compound  symmetry  system  measured  method  result
orthorhombic ZrCaO3  -  +0.8% uniaxial deformation along [010]  unstrained ZrCaO3 (Pnma): volume 12.87 Å³/atom (diffraction)  PBEsol  volume 12.8 Å³/atom
FeSi-type AlPt  -  -  formation enthalpy -47.95 kcal/mol, or -1.04 eV/atom (298 K)  PET-OMat-S (machine-learned potential)  energy of formation -1.05 eV/atom
Mg-Zr-Pd compound MgZrPd2  #194  -  -  PET-MAD-S 1.6 (machine-learned potential)  shear modulus (Hill average) 37.37 GPa; Young's modulus (Hill average) 100.8 GPa; energy relative to the Fm-3m structure 17.23 meV/atom; Poisson's ratio (Hill average) 0.349; longitudinal speed of sound in a polycrystal 4.583 km/s; transverse speed of sound in a polycrystal 2.208 km/s
LiBaSeF  #129  -  -  PET-MAD-S 1.6 (machine-learned potential)  lowest optical phonon at the zone centre (negative if imaginary) 75.95 cm⁻¹
Ba2Ge2AsP3  C2  -1.6% uniaxial strain along [001]  -  r²SCAN  theoretical smallest direct gap 1.096 eV
SnAu2SbBi2  #8  -  -  PBEsol  theoretical band gap 0.00 eV
lithium iron tin oxide (LiFeSn2O6)  #146  parallel spin configuration  -  HSE06  net moment 0.50 μB/atom
titanium aluminum bismuth arsenide (Ti15Al6Bi2As)  #69  -  -  HSE06  density of states within about 0.4 eV of the Fermi level 0.523 states/eV per atom
zirconium platinum nickel silicide (Zr2PtNiSi2)  #160  -  -  mBEEF  volume 17.3 Å³/atom
InGa3N3Sb  Cm  -  -  revTPSS  density of states within about 0.2 eV of the Fermi level 0.170 states/eV per atom
ZrCdSi2O7  #5  -1.5% uniaxial deformation along [100]  -  evGW@r2SCAN  theoretical band gap 6.80 eV
C6FI2N3O6  #5  +1% uniaxial deformation along [001]  -  HSE06+D3  lattice constant a 10.97 Å; lattice constant b 8.748 Å; lattice constant c 6.441 Å; density 2.608 g/cm³; mean distance to the nearest neighbour 1.372 Å; shortest distance from F to its first shell of neighbours 1.315 Å